DFT results

Q: What does PBE+U give for MnP3O9 (Cc)?
A: The largest spin moment on one atom is 3.870 μB.

Task: estimate the GGA-PBEsol result for Ba2Fe2OS2F2 (I4/mmm, tetragonal) (-1.2% uniaxial strain along [001]).
Answer: largest spin moment on one atom 3.292 μB, energy relative to the unstrained cell 0.730 meV/atom and uniaxial stress, positive in tension -0.983 GPa

Q: What does r2SCAN meta-GGA give for K2V8O17 (C2/m, monoclinic)?
A: The largest spin moment on one atom is 1.240 μB.

Q: What does GGA-PBEsol give for CoZnTe2 (P-4m2)?
A: The largest spin moment on one atom is 1.587 μB.

Q: What does r2SCAN meta-GGA give for LiAgV2O6 (C2/c)?
A: The largest spin moment on one atom is 0.000 μB.

Q: What does r2SCAN meta-GGA give for Ba3NiSi2O8 (C2/c)?
A: The largest spin moment on one atom is 1.740 μB.

Task: estimate the r2SCAN meta-GGA result for ReCuPt4Ga2 (R-3m, rhombohedral) (remark: doubtful).
Answer: largest spin moment on one atom 1.851 μB

Q: What does r2SCAN meta-GGA give for Sr2GaMnO5F (Pmmm) (+4.5% shear strain between [100] and [001]) (remark: not the ground state)?
A: The largest spin moment on one atom is 2.447 μB.

Measurements on MnO2 (P42/mnm) find an ordered moment of 2.34 μB (for Mn).
Task: estimate the DFT-LDA result for 1T-manganese(IV) oxide (P-3m1, trigonal).
Answer: largest spin moment on one atom 3.026 μB

In experiments on CoCl2 (R-3m), the ordered moment is 3.1 μB (rhombohedral, for Co, neutron diffraction).
Task: estimate the rev-vdW-DF2 result for CdCl2-type cobaltous chloride.
Answer: largest spin moment on one atom 2.479 μB

Q: What does PBE+U give for MnAl2Te4 (I-42m, tetragonal)?
A: The largest spin moment on one atom is 4.498 μB.

Task: estimate the PBE+U result for LiYMn2F8 (I422, tetragonal).
Answer: largest spin moment on one atom 4.700 μB

Q: What does PBE+U give for MgMn2F10 (C2, monoclinic)?
A: The largest spin moment on one atom is 2.910 μB.

Q: What does r2SCAN meta-GGA give for LiNiP2O7 (C2) (-1.6% biaxial strain in the (100) plane)?
A: The largest spin moment on one atom is 0.941 μB, the energy relative to the unstrained cell is 4.010 meV/atom and the mean in-plane stress, positive in tension is -4.023 GPa.

In experiments on unstrained Nd2NiO4 (low-temperature tetragonal (LTT) Ruddlesden-Popper, P42/ncm), the ordered moment is 3.2 μB (powder, for Nd, 1.5 K, earlier experiment).
Task: estimate the LAK result for Nd2NiO4 (I4/mmm, tetragonal) (-2% biaxial strain in the (110) plane).
Answer: largest spin moment on one atom 2.654 μB

Task: estimate the GGA-PBE result for FeLa2BiO6 (R-3, rhombohedral) (-1.6% uniaxial strain along [1-100]).
Answer: largest spin moment on one atom 4.123 μB

When Sr2MnMoO6 (P21/c) is measured, the ordered moment is 4.17 μB (for Mn, 1.8 K, neutron powder diffraction).
Q: What does PBEsol+U give for cubic double perovskite Sr2MnMoO6 (Fm-3m, cubic)?
A: The largest spin moment on one atom is 4.494 μB.

Task: estimate the WC result for TiBiAl2O6 (R3, rhombohedral).
Answer: largest spin moment on one atom 0.650 μB

Q: What does PBE+U give for Ag3Mn2FeO6 (P-3m1, trigonal)?
A: The largest spin moment on one atom is 4.310 μB.

Task: estimate the PBE+U result for BiCr2SbO6 (R3).
Answer: largest spin moment on one atom 2.940 μB

Task: estimate the GGA-PBEsol result for Hf2VTiO8 (C222, orthorhombic).
Answer: largest spin moment on one atom 0.750 μB

Task: estimate the r2SCAN meta-GGA result for Sr2VO3F (P4/nmm, tetragonal).
Answer: largest spin moment on one atom 1.830 μB

Task: estimate the DFT-LDA result for ZrNbTi2O8 (C222) (+2.4% biaxial strain in the (010) plane) (remark: doubtful).
Answer: largest spin moment on one atom 0.000 μB

Task: estimate the PBE+U result for BaBVO5 (P3221).
Answer: largest spin moment on one atom 0.000 μB